Calculated properties

We ran DFT (PBEsol) on Rb<sub>3</sub>RhO<sub>4</sub> (I4/mmm) and found that its computed bandgap energy is 0.0 eV.
When NiPbBr<sub>6</sub> (R-3) is calculated with DFT (PBEsol) (remark: without LO-TO splitting), the ω<sub>max</sub>(Γ) is 263 cm^-1.
We ran PBEsol+DMFT on cubic BaNbO<sub>3</sub> (at 12 GPa) and found that its computed bandgap energy is 0.0 eV.
When WTiS<sub>2</sub>Se<sub>2</sub> (P-6m2) is calculated with r2SCAN+D3(BJ), the crystal density is 6.354 g cm⁻³, the average nearest-neighbor distance is 2.481 Å, the lattice constant a is 3.315 Å, the lattice parameter c is 12.46 Å and the ⟨d⟩ from the Ti site to its 6 NNs is 2.430 Å.
We ran WC on CsLiFeS2 (Cmme) (spins 120° spiral) and found that its maximum local spin moment is 2.815 μ_B and its ΔE vs. the FM-start solution is 69.48 meV per Fe atom.
We ran SCAN on beta-dimolybdenum nitride and found that its computed bandgap energy is 0.0 eV. Measurements on Mo2N (phase not stated) find a band gap of 0 eV (a metal, no gap).
We ran hybrid DFT (HSE06) on LaIrSn<sub>2</sub> (Cmcm) (remark: doubtful: it includes the strain energy of another functional's geometry) and found that its E<sub>form</sub> is -0.8 eV per atom.
When metacinnabar (mercury sulfide) is calculated with HSEsol, the computed bandgap energy is 0.3 eV. In experiments on HgS (F-43m), the optical gap is 0.54 eV (film, absorption edge from transmission and reflection).
We ran DFT (LDA) on Fe<sub>2</sub>Rh<sub>3</sub>Ge (P-3m1) and found that its cell volume per atom is 13 Å³ per atom.
When CrVZrN3 (P3m1) is calculated with PET-OMat-S (machine-learned potential), the cell volume per atom is 10 Å³ per atom.
When BaSr3Pd (I4mm) is calculated with WC, the E<sub>form</sub> is -0.3 eV per atom.
We ran PET-MAD-S 1.6 (machine-learned potential) on Rb<sub>2</sub>Sc<sub>2</sub>Sb<sub>2</sub>S (I4/mmm) and found that its Hill shear modulus is 19.25 GPa, its Hill-averaged Young's modulus is 47.23 GPa, its elastic stiffness constant C<sub>11</sub> is 88.55 GPa, its elastic stiffness constant C<sub>12</sub> is 18.14 GPa, its elastic stiffness constant C<sub>13</sub> is 7.09 GPa and its elastic stiffness constant C<sub>33</sub> is 40.02 GPa.
We ran PBEsol+DMFT on Fe<sub>7</sub>Ni<sub>2</sub> (P-3m1) and found that its largest long-lived d-shell local moment in the paramagnetic state is 1.990 μ_B and its maximum equal-time d-shell moment is 2.455 μ_B.
When FePtB2 (Amm2) (on the lattice of FeCoB2) is calculated with DFT (LDA), the magnetization M is 0.1 μB per atom.
When LuWF6 (Fm-3m) is calculated with PET-MAD-S 1.6 (machine-learned potential) (remark: without LO-TO splitting), the ω<sub>max</sub>(Γ) is 597 cm^-1.
When magnetite (iron(II,III) oxide) (+1% uniaxial strain along [110]) is calculated with DFT (r2SCAN), the magnetization M is 0.6 μB per atom. Experiment gives unstrained Fe3O4 (magnetite, Fd-3m) a saturation moment per atom of 0.583 μB (saturation moment per formula unit).